Simulation summary

Q: What does DFT-r2SCAN give for cubic perovskite MnCsF3?
A: The largest atomic magnetic moment is 4.27 μ_B, the magnetization is 0.00 T and the magnetic energy difference ΔE = E_other − EFM (lowest-energy other order) is -36 meV per magnetic atom.
Experiment gives it an ordered moment of 4.77 μB (for Mn, 10 K, neutron powder diffraction).

Q: What does DFT-r2SCAN give for CoSrN (Cmcm)?
A: The largest atomic magnetic moment is 1.51 μ_B, the magnetization is 0.00 T, the spin polarization ratio at the Fermi energy (absolute value) is 0.0 % and the magnetic energy difference ΔE = E_other − EFM (lowest-energy other order) is -4 meV per magnetic atom.

Q: What does r²SCAN+rVV10 give for ZnMn2Sb2 (P42/nmc)?
A: The largest atomic magnetic moment is 4.13 μ_B, the magnetization is 0.00 T and the magnetic energy difference ΔE = E_other − EFM (lowest-energy other order) is -300 meV per magnetic atom.

Task: estimate the r²SCAN+rVV10 result for LiCrVF6 (P42nm) (remark: the magnetic order is undecided).
Answer: largest atomic magnetic moment 2.53 μ_B, magnetization 0.71 T and magnetic energy difference ΔE = E_other − EFM (lowest-energy other order) 1 meV per magnetic atom

Task: estimate the DFT-r2SCAN result for MnCs3O3 (P-1).
Answer: largest atomic magnetic moment 2.95 μ_B, magnetization 0.00 T and magnetic energy difference ΔE = E_other − EFM (lowest-energy other order) -70.6 meV per magnetic atom

Task: estimate the r²SCANh result for Ba2EuNiTa2O9 (P-3m1).
Answer: largest atomic magnetic moment 6.87 μ_B, magnetization 0.29 T and magnetic energy difference ΔE = E_other − EFM (lowest-energy other order) 0.0 meV per magnetic atom

Q: What does DFT-PBE give for Mn2GeO4 (Fd-3m)?
A: The largest atomic magnetic moment is 4.02 μ_B, the magnetization is 0.00 T and the magnetic energy difference ΔE = E_other − EFM (lowest-energy other order) is -124.7 meV per magnetic atom.

Task: estimate the DFT-PBE result for Ce3Al2Si4 (Amm2).
Answer: largest atomic magnetic moment 0.74 μ_B, magnetization 0.15 T, spin polarization ratio at the Fermi energy (absolute value) 51 % and magnetic energy difference ΔE = E_other − EFM (lowest-energy other order) 1 meV per magnetic atom

Q: What does r²SCAN+rVV10 give for Tc2W2NaK3O12 (I-4m2)?
A: The largest atomic magnetic moment is 1.23 μ_B, the magnetization is 0.00 T, the spin polarization ratio at the Fermi energy (absolute value) is 0.0 % and the magnetic energy difference ΔE = E_other − EFM (lowest-energy other order) is -293 meV per magnetic atom.

Task: estimate the r²SCAN+U result for Mn4Cs3F16 (P-1) (remark: the magnetic order is undecided).
Answer: largest atomic magnetic moment 3.23 μ_B and magnetization 0.44 T

Task: estimate the r²SCAN+U+rVV10 result for AgFeCl6 (P-1).
Answer: largest atomic magnetic moment 3.88 μ_B, magnetization 0.00 T and magnetic energy difference ΔE = E_other − EFM (lowest-energy other order) -6 meV per magnetic atom

Q: What does r²SCAN+U give for MnKPO4 (R-3)?
A: The largest atomic magnetic moment is 4.23 μ_B, the magnetization is 0.00 T and the magnetic energy difference ΔE = E_other − EFM (lowest-energy other order) is -77 meV per magnetic atom.